formula & space group & system & method & result & experimental value \\
\hline
Li3PO4 & P-43m, no. 215 & - & r²SCAN & mean atomic volume 9.5 Å³ per atom & Li3PO4 (Pnma): volume = 9.83 Å³/atom (diffraction) \\
AlWO4 & C2/m, no. 12 & ε_biax = +3% in the (100) plane & PBEsol & mean atomic volume 10.2 Å³ per atom & unstrained AlWO4 (C2/m): volume = 9.78 Å³/atom (diffraction) \\
Mo5Ge3 & I4/mcm, no. 140 & - & r2SCAN+SOC & density of electronic states g(E) within roughly 0.4 eV on either side of the Fermi level 0.634 states/eV per atom & - \\
Co5InS8 & C2/m, no. 12 & - & PBEsol & density of electronic states g(E) within roughly 0.4 eV on either side of the Fermi level 0.544 states/eV per atom & - \\
Ni3Co3Fe & P63/m, no. 176 & biaxially strained by -3.6% in the (0001) plane, cell otherwise fixed & EAM (force field) & strain energy Es 42.64 meV/atom; average in-plane normal stress (+ tensile, − compressive) -18.91 GPa & - \\
RbGeO & I4/mmm, no. 139 & - & r²SCAN & reflectance at 589 nm 90.12 %; real part of the complex refractive index at 589 nm 0.072; 589 nm extinction coefficient 1.327; real part of the complex refractive index at 193 nm 1.694; 193 nm extinction coefficient 1.345 & - \\
ordered Bi2S0.5Te2.5 & Cm, no. 8 & strained +2.25% in shear between [010] and [001] & r2SCAN+D3(BJ) & computed band-gap energy 0.68 eV & - \\
SnMo4STe9 & Cm, no. 8 & - & r2SCAN+rVV10 & ρ 6.907 g/cm^3; average nearest-neighbor distance ⟨dNN⟩ 2.700 Å; cell parameter a 24.05 Å; cell parameter along the b axis 3.543 Å; unit-cell parameter c 9.544 Å; β (conventional cell) 95.61 deg & - \\
GdAuOS & Cmme & - & HSE06 & computed band-gap energy 1.16 eV & - \\
CuAl3As2Te2 & P-4m2 & - & SCAN+rVV10 & direction-averaged hole mass mh (harmonic mean) 0.312 m_e & - \\
Sc4GeSe3 & P2/c, no. 13 & ε_biax = -3% in the (001) plane & PBEsol & density of electronic states g(E) within roughly 0.4 eV on either side of the Fermi level 0.388 states/eV per atom; strain energy Es 15.81 meV/atom; average in-plane normal stress (+ tensile, − compressive) -4.266 GPa & - \\
SnPb2Mg2Se5 & I4/mmm, no. 139 & - & r²SCAN & E_f -0.86 eV per atom & - \\